First-principles data

BaNbAg2Sb4 (P4mm), on the lattice of BaZrAg2Sb4 by DFT (PBEsol) -> calculated band gap 0.0 eV
monoclinic PbRu3O8 (C2/m), uniaxial strain ∥ [001]: -1% by r2SCAN meta-GGA -> calculated band gap 0.0 eV
Cd2ZnCl6, 2D slab by DFT (PBEsol) -> ionisation energy 7.9 eV
TaMoN (P4/nmm) by r2SCAN+rVV10 -> DOS within ~0.2 eV of EF 0.250 states/eV per atom
orthorhombic CsCdMnF6 (Imma) by PBE+U -> lattice constant a 7.729 angstrom, lattice constant b 8.104 angstrom, c lattice constant 10.53 angstrom
body-centered cubic Ni by r2SCAN meta-GGA -> DOS within ~0.2 eV of EF 1.233 states/eV per atom, Fermi velocity averaged over the Fermi surface 3.559 10⁵ m/s, electron spin polarization in an energy window around EF -74.83 %, highest spin moment of any atom 0.722 μ_B [experiment: Ni (fcc, Fm-3m): ordered moment 0.6 μB (for Ni, 0 K, neutron diffraction)]
orthorhombic BaSrTi2O6 (Amm2) by GLLB-SC -> calculated band gap 4.2 eV [experiment: Ba0.5Sr0.5TiO3 (alloy, Pm-3m): optical gap 3.05 eV (film, spin-coated at 5500 rpm on Si, annealed at 850 C, Tauc plot from reflectance)]
orthorhombic ordered Ga0.5Al0.5N (Pmn21) by DFT (PBEsol) -> lowest zone-center optical phonon frequency (negative if imaginary) 156.5 cm⁻¹, ⟨ε∞⟩ 5.130, isotropically averaged refractive index n(λ → ∞) 2.265 [experiment: Ga0.5Al0.5N (alloy, P63mc): electronic permittivity 4.4 (film, in the basal plane, infrared ellipsometry)]